orthorhombic V₃NbO₁₀ (space group Amm2, No. 38) by DFT-PBE -> formation energy -2.29 eV/atom
cubic Nb₆PbSi (space group Pm3̄, No. 200) by PET-OMat-S (machine-learned potential) -> bulk modulus 151 GPa
rhombohedral AlF₃ by PET-MAD-S 1.6 (machine-learned potential) -> bulk modulus 43 GPa; vs observed: bulk modulus = 53.06 GPa (powder, 295 K, diamond-anvil X-ray diffraction)
triclinic Rb (space group P1, No. 1), neutral monovacancy (site 2 of 8), 24-atom supercell, referenced to the pure elements by DFT-r2SCAN (remark: doubtful: it includes the strain energy of another functional's geometry) -> formation energy 0.23 eV